Simulation summary

Calculations on HfO$_{12}$Sr$_4$Ti$_2$Zr in I4/mmm, tetragonal with vdW-DF-C09 (remark: doubtful) yield a harmonic mean of the directional hole effective masses of 1.260 m0.

With PBE, we obtain for the (100) surface of TiMo in Cmmm (7.9 Å film) a surface energy per unit area of 2.39 J/m2.

Calculations on aluminum substituting for chromium in a sheet of CrGeTe$_3$ (16.7% Al) with PBE yield a total spin magnetic moment of the cell of 15 μB and a maximum site-projected spin moment of 3.291 μB.

With HSE06@PBE, we obtain for a (11-20)-oriented AsGa$_3$P$_2$ surface in P3m1, trigonal (3.9 Å film) an E$_{vac}$ − E$_{VBM}$ of 5.85 eV.

Calculations on the (11-20) surface of CsKBr2 in R-3m (5.0 Å film) with HSE06 yield a calculated min. direct gap of 5.082 eV.

Calculations on a neutral gallium vacancy defect (site 3 of 5) in ordered Ga$_{0.625}$Al$_{0.375}$As in P3m1, trigonal (48-atom cell) with PBEsol (remark: doubtful: the moment doesn't fit the electron count, so bands are partly filled on this k-mesh) yield a total spin magnetic moment of the cell of 0.556 μB and a maximum site-projected spin moment of 0.066 μB.

With PET-OMat-S (machine-learned potential), we obtain for ordered NiGe$_{0.5}$Si$_{0.5}$ in P2$_1$/m, monoclinic a Voigt–Reuss–Hill shear modulus of 55.49 GPa, a Young's modulus (Voigt–Reuss–Hill average) of 147.7 GPa, a VRH Poisson's ratio of 0.331, a speed of sound (longitudinal, polycrystalline) of 5.594 km/s, a transverse wave speed c$_T$ in a polycrystalline solid of 2.811 km/s and a Debye temperature from elastic constants of 400.2 K.

Calculations on a freestanding sheet of ordered Sn$_{0.5}$Ge$_{0.5}$Se in Pmc2$_1$, orthorhombic (1 layer) with LDA (remark: doubtful) yield an E$_{vac}$ − E$_{VBM}$ of 4.97 eV.

With PBE, we obtain for a neutral Si vacancy in NbSiC2 in R3m (28-atom cell, from the pure elements) a formation energy of 3.28 eV.

Calculations on a neutral tungsten antisite on the molybdenum site in ordered Mo$_{0.5}$W$_{0.5}$Se$_2$ in P-6m2, hexagonal (24-atom cell) with HSE06@PBE yield a calculated width of the largest electronic gap close to E$_F$ of 1.366 eV and a calculated electronic gap between occupied and empty levels of 1.366 eV. Measurements on Mo0.5W0.5Se2 (monolayer, P63/mmc) find an optical gap of 1.57 eV (monolayer, 300 K, photoluminescence).

With PBEsol, we obtain for the (100) surface of CeNi2B2C in I4/mmm (3.6 Å film) a work function φ of 4.13 eV.

With PBEsol, we obtain for a (110)-oriented chalcopyrite magnesium silicon arsenide surface (8.4 Å film) an E$_{vac}$ − E$_{CBM}$ of 4.35 eV.

With PBE+D3, we obtain for a (001)-oriented BaS$_3$Se surface in P2$_1$/m, monoclinic (13.6 Å film) an E$_{vac}$ − E$_{CBM}$ of 3.92 eV.

Calculations on a neutral arsenic antisite on the antimony site in Al$_3$AsSb$_2$ in Cm, monoclinic (30-atom cell, from the pure elements) with MACE-MPA-0 (machine-learned potential) yield a formation energy of -0.56 eV.

With PBE, we obtain for Ag$_8$As$_8$Ba$_3$Sr in I4/mmm, tetragonal a mean atomic volume of 23.8 Å³/atom.

With r2SCAN, we obtain for chlorine substituting for tellurium in CdS$_3$TeZn$_3$ in P3m1, trigonal (1 in 4) an a-axis lattice constant of 4.010 Å, a length of lattice vector c of 13.37 Å, a mean distance between the dopant and its 4 nearest neighbours of 2.704 Å and a per-atom volume change ΔV/V$_0$ of 0.324 %.

With r2SCAN+rVV10, we obtain for a freestanding sheet of Bi$_2$Sb$_2$Se$_3$Te$_3$ in Cm, monoclinic (2 layers) (remark: doubtful) an E$_{vac}$ − E$_{CBM}$ of 5.00 eV.

With r2SCAN, we obtain for a (110)-oriented cubic indium phosphide surface in F-43m, cubic (18.7 Å film) a calculated band-gap energy of 1.36 eV. In the lab, bulk InP (F-43m) shows a band gap of 1.35 eV (300 K).

Calculations on Fe$_2$NiPt in Pmmm, orthorhombic with PBEsol yield an a-axis lattice constant of 2.619 Å, a lattice constant b of 3.625 Å, a length of lattice vector c of 5.165 Å, a density of 12.37 g/cm3, a mean distance to the closest neighbouring atom of 2.492 Å and a minimum interatomic distance of 2.420 Å.

With rev-vdW-DF2, we obtain for a (001)-oriented ordered TiGe$_{0.5}$Si$_{1.5}$ surface in P2/c, monoclinic (4.3 Å film) a work function φ of 4.16 eV.

With PBE+D3(BJ), we obtain for a neutral gallium vacancy defect in a sheet of ordered In$_{0.5}$Ga$_{0.5}$Se (48-atom cell) a work function φ of 5.17 eV.

Calculations on a sheet of 2H-WSSe in P63mc (2 layers) with r2SCAN+rVV10 yield a CBM effective mass of 0.60 m0.

With LDA, we obtain for a neutral oxygen vacancy defect (next to 2 Ir and 1 Rh) in IrO$_4$Rh in Cmmm, orthorhombic (24-atom cell, from the pure elements) a formation energy of 3.99 eV.

With LAK, we obtain for a (110)-oriented B2 rubidium chloride surface (16.5 Å film) an E$_{vac}$ − E$_{VBM}$ of 5.87 eV.